D022 VNi3 was studied in DFT-r2SCAN, where its average DOS within approximately ±0.2 eV of the Fermi level equals 0.613 states/eV per atom and its mean carrier speed at the Fermi energy equals 2.912 10⁵ m/s.

TaVO5 (space group P21/m, no. 11) (pressure: 4.5 GPa) was studied in DFT-r2SCAN, where its a-axis lattice constant equals 3.869 Å, its lattice parameter b equals 3.695 Å, its lattice constant c equals 12.32 Å, its mass per unit volume equals 5.880 g cm⁻³, its nearest-neighbor distance averaged over all atoms equals 1.797 Å and its shortest bond length from V to its first coordination sphere equals 1.600 Å.

Within DFT-PBEsol, AuGaBi2 (space group P4/mmm, no. 123) is found to have a V/N of 23.7 Å^3/atom.

Pd2Si (palladium silicide) (space group P63/mmc, no. 194) was studied in SevenNet-0 (machine-learned potential), where its formation energy equals -0.57 eV/atom. When Pd2Si (P-62m) is measured, the formation enthalpy is -240 kJ/mol (298 K).

fluorite-type strontium chloride (space group Fm-3m, no. 225) (starting space group Pbcn) was studied in PBE+D3(BJ), where its calculated E_gap equals 5.28 eV. Experimentally, it has a band gap of 7.5 eV.

W12Pt2AgAl (space group P2/m, no. 10) was studied in MACE-MPA-0 (machine-learned potential), where its bulk modulus B equals 298 GPa.

Within CHGNet 0.3.0 (machine-learned potential), SiSn (space group Pm-3m, no. 221) (pressure: 2 GPa) is found to have an enthalpy with the I-4m2 phase taken as zero of 22.39 meV atom⁻¹.

Within DFT-PBEsol, Ti2Pt2GeSi (space group P-4m2, no. 115) ((001) biaxial strain, ε∥ = +1.5%, ε⊥ = 0) is found to have a nearest-neighbor distance averaged over all atoms of 2.563 Å, a shortest bond length from Pt to its first coordination sphere of 2.547 Å and a distance from platinum to the furthest atom in its first coordination sphere of 2.595 Å.

Within DFT-PBE, SnSi4C5 (space group I-4m2, no. 119) is found to have an electron effective mass m* of 0.30 mₑ.

Within DFT-PBE, TaVN2 (space group Pmm2) (-1% uniaxial strain along [100]) is found to have a distance from nitrogen to the furthest atom in its first coordination sphere of 2.176 Å and an average Poisson strain of 0.154 %.

Sn4S2SeTe (space group Pm) (-1.5% biaxial strain in the (001) plane) was studied in rev-vdW-DF2, where its a-axis lattice constant equals 4.500 Å, its lattice parameter b equals 4.105 Å, its lattice constant c equals 23.37 Å, its mass per unit volume equals 5.737 g cm⁻³, its nearest-neighbor distance averaged over all atoms equals 2.728 Å and its shortest bond length from Se to its first coordination sphere equals 2.764 Å.

Sn2ZrTiO6 (space group P4mm) was studied in HSEsol (remark: doubtful: the step to a band edge, which was taken from another method's bands, may not hold here), where its calculated E_gap equals 2.76 eV.

Within RPBE+D3, CdAsTe3 (space group C2/m) (on the lattice of CdPTe3) is found to have a calculated E_gap of 0.00 eV.

Nb4AlC3 (space group P63/mmc) was studied in WC, where its average DOS within approximately ±0.4 eV of the Fermi level equals 0.288 states/eV per atom.

Within DFT-r2SCAN, Nb5TiC3B3 (space group P3m1, no. 156) (pressure: 7.5 GPa) is found to have an average DOS within approximately ±0.4 eV of the Fermi level of 0.329 states/eV per atom.

Within DFT-PBEsol, a sheet of ZrTiSnSe6 (+1.2% biaxial strain in its plane) (remark: doubtful: the gap is so narrow that the bands may be inverted) is found to have a mh* (harmonic average over directions) of 0.281 mₑ.

half-Heusler NiMnSb (space group F-43m) (at 15 GPa) was studied in DFT-PBEsol, where its V/N equals 14.9 Å^3/atom. In the lab, NiMnSb (F-43m) at ambient pressure shows a volume of 17.23 Å³/atom (diffraction).

Within MACE-MPA-0 (machine-learned potential), NaK3S2 (space group Fd-3m, no. 227) is found to have a min. optical phonon freq. at Γ (imag. as negative) of -117.6 cm-1.

Within MACE-MPA-0 (machine-learned potential), Ga7InAs8 (space group Pm, no. 6) is found to have a Voigt–Reuss–Hill shear modulus of 28.73 GPa, a Hill-averaged Young's modulus of 74.28 GPa, a Hill-averaged Poisson ratio of 0.292, a Vickers hardness HV from an empirical formula of 4.339 GPa, a polycrystalline P-wave velocity of 4.384 km/s and a S-wave velocity of the polycrystalline material of 2.374 km/s.

WTaIrPt (space group Pmm2, no. 25) was studied in MACE-MPA-0 (machine-learned potential), where its formation energy equals -0.43 eV/atom.

L12 ScPt3 was studied in DFT (LDA), where its average DOS within approximately ±0.2 eV of the Fermi level equals 0.660 states/eV per atom and its mean carrier speed at the Fermi energy equals 4.039 10⁵ m/s.

Within DFT-PBE, TaMoIrCo5 (space group Amm2, no. 38) ((001) biaxial strain, ε = +3%) is found to have a V/N of 12.9 Å^3/atom.

cristobalite-like germanium diselenide (space group I-42d, no. 122) (uniaxial [100] strain of -2.4%, laterally clamped) was studied in DFT-PBEsol, where its mh* (harmonic average over directions) equals 0.362 mₑ, its strain energy Es equals 1.935 meV atom⁻¹ and its longitudinal stress in uniaxial tension (+) or compression (−) equals -0.914 GPa.

Within DFT (LDA), W2SeTe3 (space group P-3m1, no. 164) (remark: doubtful: it includes the strain energy of another functional's geometry) is found to have a formation energy of -0.20 eV/atom.